* Ba3CoNb2O9 (space group P-3m1): GAM mean density of states in a window of roughly ±0.4 eV centred on E$_{F}$ 0.231 states/eV per atom, spin polarisation near the Fermi level -99.99 %, largest atomic spin magnetic moment 2.625 μB [experimental value: ordered moment 0.97 μB (for Co, 0.24 K, neutron powder diffraction)]
* tetragonal ZnPtHfMg (space group No. 129): HSE06 mean density of states in a window of roughly ±0.4 eV centred on E$_{F}$ 0.328 states/eV per atom
* Ba2Ru2O7 (space group Fd-3m): SCAN mean density of states in a window of roughly ±0.4 eV centred on E$_{F}$ 0.849 states/eV per atom
* monoclinic C$_{18}$H$_{8}$N$_{4}$Se$_{2}$ (space group No. 12), external pressure of 1 GPa: r²SCAN+D3(BJ) mean density of states in a window of roughly ±0.4 eV centred on E$_{F}$ 0.146 states/eV per atom
* CoNiAl12 (space group P-1): GAM mean density of states in a window of roughly ±0.4 eV centred on E$_{F}$ 0.396 states/eV per atom
* cubic Al$_{3}$Pu: LDA mean density of states in a window of roughly ±0.4 eV centred on E$_{F}$ 1.072 states/eV per atom
* monoclinic Al$_{3}$Co$_{2}$Fe$_{7}$ (space group No. 12): r2SCAN mean density of states in a window of roughly ±0.4 eV centred on E$_{F}$ 0.644 states/eV per atom, spin polarisation near the Fermi level -42.68 %, largest atomic spin magnetic moment 2.636 μB
* W18O49 (space group P2/m), +1.5% biaxial strain in the (001) plane, other dimensions held: r²SCAN+SOC mean density of states in a window of roughly ±0.4 eV centred on E$_{F}$ 0.189 states/eV per atom, strain energy per atom 10.30 meV per atom, direction-averaged in-plane stress σ$_{ip}$ (positive for tension) 8.091 GPa
* monoclinic Lu$_{2}$Br$_{5}$ (space group No. 11), +1.5% uniaxial deformation along [010]: r²SCAN+SOC (remark: doubtful: the average over energy may be far from the value at the Fermi level itself, and can even change the other way) mean density of states in a window of roughly ±0.4 eV centred on E$_{F}$ 0.366 states/eV per atom
* tetragonal Pu (space group No. 139): PBEsol mean density of states in a window of roughly ±0.4 eV centred on E$_{F}$ 3.028 states/eV per atom, Voigt–Reuss–Hill shear modulus 29.09 GPa, Young's modulus (Voigt–Reuss–Hill average) 74.78 GPa, largest atomic spin magnetic moment 4.326 μB, ν$_{H}$ 0.286, longitudinal sound velocity v$_{l}$ (polycrystalline) 2.140 km s⁻¹ [experimental value: Pu (P21/m): Young's modulus 108 GPa (polycrystal, 297.9 K, resonant ultrasound spectroscopy), Poisson's ratio 0.18 (isotropic); Pu (monoclinic, P21/m): shear modulus 43.7 GPa, longitudinal speed of sound 2250 m/s (303 K)]
* V2SSe3 (space group Pmm2), on the lattice of Mo2SSe3: vdW-DF-C09 mean density of states in a window of roughly ±0.4 eV centred on E$_{F}$ 0.469 states/eV per atom, spin polarisation near the Fermi level -19.23 %, largest atomic spin magnetic moment 0.963 μB
* tetragonal Cu$_{2}$ZnMnTe$_{4}$ (space group No. 111): r2SCAN (remark: not the ground state) mean density of states in a window of roughly ±0.4 eV centred on E$_{F}$ 0.515 states/eV per atom, largest atomic spin magnetic moment 4.018 μB
* In3B3P2Sb3As (space group P1): r2SCAN mean density of states in a window of roughly ±0.4 eV centred on E$_{F}$ 0.121 states/eV per atom
* monoclinic RuV$_{10}$ (space group No. 12): N12 mean density of states in a window of roughly ±0.4 eV centred on E$_{F}$ 1.347 states/eV per atom
* rhombohedral In$_{4}$MnMgSe$_{8}$ (space group No. 160): SCAN+rVV10 (remark: not the ground state) mean density of states in a window of roughly ±0.4 eV centred on E$_{F}$ 0.102 states/eV per atom, spin polarisation near the Fermi level 88.05 %, largest atomic spin magnetic moment 4.343 μB
* tetragonal Ni$_{2}$MnAs (space group No. 123), (001) plane strained biaxially by -1.6%: MS-B86bl mean density of states in a window of roughly ±0.4 eV centred on E$_{F}$ 0.490 states/eV per atom, spin polarisation near the Fermi level -5.44 %, largest atomic spin magnetic moment 3.201 μB
* Ti5Pb3 (space group P63/mcm), -1.2% uniaxial strain along [0001]: vdW-DF mean density of states in a window of roughly ±0.4 eV centred on E$_{F}$ 1.049 states/eV per atom
* orthorhombic PdTiGe (space group No. 62), uniaxial [001] strain of +1%, laterally clamped: PBEsol (remark: doubtful: the average over energy may be far from the value at the Fermi level itself, and can even change the other way) mean density of states in a window of roughly ±0.4 eV centred on E$_{F}$ 0.484 states/eV per atom
* monoclinic V$_{3}$MoO$_{8}$ (space group No. 10): PBEsol mean density of states in a window of roughly ±0.4 eV centred on E$_{F}$ 0.537 states/eV per atom, spin polarisation near the Fermi level 48.30 %, largest atomic spin magnetic moment 1.207 μB
* orthorhombic GaZnCu$_{2}$Te$_{4}$ (space group No. 39): HSE06 mean density of states in a window of roughly ±0.4 eV centred on E$_{F}$ 0.313 states/eV per atom
* cubic Ga$_{3}$U (space group No. 221): PBEsol mean density of states in a window of roughly ±0.4 eV centred on E$_{F}$ 1.220 states/eV per atom, largest atomic spin magnetic moment 1.915 μB [experimental value: ordered moment 0.72 μB (Cu3Au type, for U, 4.2 K, neutron diffraction)]
* cubic GaNiCoTa (space group No. 216): PBEsol mean density of states in a window of roughly ±0.4 eV centred on E$_{F}$ 0.879 states/eV per atom
* AgMg5 (space group I4/mcm): HSE06 mean density of states in a window of roughly ±0.4 eV centred on E$_{F}$ 0.332 states/eV per atom
* orthorhombic Al$_{10}$Cu$_{2}$PtAg$_{3}$ (space group No. 38): PBEsol mean density of states in a window of roughly ±0.4 eV centred on E$_{F}$ 0.370 states/eV per atom